Calculated properties

Pt7Mg12Sr2 (P-6, #174), neutral Mg vacancy (V_Mg)
functional: r2SCAN meta-GGA
net magnetic moment of the vacancy supercell relative to the pristine supercell: 0.00 μ_B

(131)-oriented ZnCd7Mg8Te4Se12 surface (P1, #1)
functional: r2SCAN meta-GGA
surface energy: 0.42 J/m2

Bi3Rh2Ca3 (Cmcm, #63)
functional: r2SCAN meta-GGA
cell volume per atom: 25.5 Å³/atom

(001)-oriented Mg4CsP3 surface (P4/mmm, #123), atoms: as cut, against: water
functional: r2SCAN+rVV10
semi-local DFT ionization potential (IP): 1.68 eV
depth of the conduction band minimum below the vacuum level in semilocal DFT: 0.00 eV

Ta5W (C2/m), (100) surface
functional: r2SCAN meta-GGA
surface energy: 2.72 J/m2

ScHgCsTe3 (Cmcm, #63)
functional: r2SCAN meta-GGA
shear elastic modulus: 14 GPa
modulus of elasticity in tension: 34 GPa

(12-2)-oriented β-Pt3Nb surface
functional: r2SCAN meta-GGA
surface energy: 2.15 J/m2

(101)-oriented In6Cu6Na surface (Immm, #71)
functional: r2SCAN meta-GGA
surface energy: 0.77 J/m2

(10-12)-oriented Co3Mg2Si surface (P6_3/mmc, #194)
functional: r2SCAN meta-GGA
surface energy: 1.78 J/m2

Ga2SiTe (I-42d), P on Si's site
functional: a hydrogen-like model (on r2SCAN's band mass)
remark: a hydrogen-like estimate
deepest defect level from the nearest band edge (HSE06): 0.01 eV
HSE06 phosphorus donor ionization energy: 0.01 eV

Al2Fe3Si4 (Cmcm, #63)
functional: r2SCAN meta-GGA
net spin moment: 0.00 μ_B/atom

Sc2OsZn (Fm-3m), (110) surface
functional: r2SCAN meta-GGA
vacuum work function: 3.82 eV

FePaSb2 (P4/nmm, #129)
functional: r2SCAN+rVV10
calculated band gap Eg: 0.00 eV

TaCu2LiSe4 (P-42m, #111)
functional: r2SCAN meta-GGA
density: 5.23 g/cc
decomposition energy (negative if stable): 0 meV/atom
cohesive energy of the solid: 4.22 eV atom⁻¹

Fe4LaRbAs4 (P4/mmm, #123)
functional: r2SCAN meta-GGA
site magnetic moment (max.): 2.83 μ_B
magnetisation μ0M: 0.00 T
absolute spin polarisation at the Fermi level: 0.00 %
FM stabilisation energy against the most favourable competing order: -175 meV per magnetic atom

olivine-type Mg2SiS4 (Pnma, #62)
functional: r2SCAN meta-GGA
density: 2.43 g/cc
decomposition energy (negative if stable): -44 meV/atom
cohesive energy of the solid: 4.17 eV atom⁻¹

Y3Ge4 (Cmcm, #63)
functional: r2SCAN meta-GGA
net spin moment: 0.00 μ_B/atom

Sn3F8 (P21/c), interstitial Mg
functional: the study of a defect in DD-RSH-CAM (with r2SCAN+rVV10's lattice and size correction)
donor level below the CBM (DD-RSH-CAM): 3.00 eV
min(ET − EV, EC − ET) for the deepest defect level in DD-RSH-CAM: 3.00 eV

Sc6SbSe3 (P2_1/m, #11)
functional: r2SCAN meta-GGA
ΔE for the lowest-energy site swap of two unlike atoms: 3.06 eV

GaMgY (P-62m, #189)
functional: r2SCAN meta-GGA
formation energy from the elements: -0.59 eV atom⁻¹

chromium tantalate (I4_1md, #109)
functional: HSE06 hybrid DFT
calculated direct band gap: 4.04 eV
calculated SOC-corrected band gap: 4.00 eV
lab value: CrTaO4 (alloy, P42/mnm): band gap = 2.82 eV (UV-vis diffuse reflectance)

(001)-oriented scheelite lutetium orthovanadate surface
functional: r2SCAN meta-GGA
ionization potential (IP): 7.74 eV

Sn2Nb3Ti3 (R32, #155)
functional: r2SCAN meta-GGA
cell volume per atom: 18.3 Å³/atom

(100)-oriented Ti7Pb24GeO40 surface (P1, #1)
functional: r2SCAN meta-GGA
surface energy: 0.38 J/m2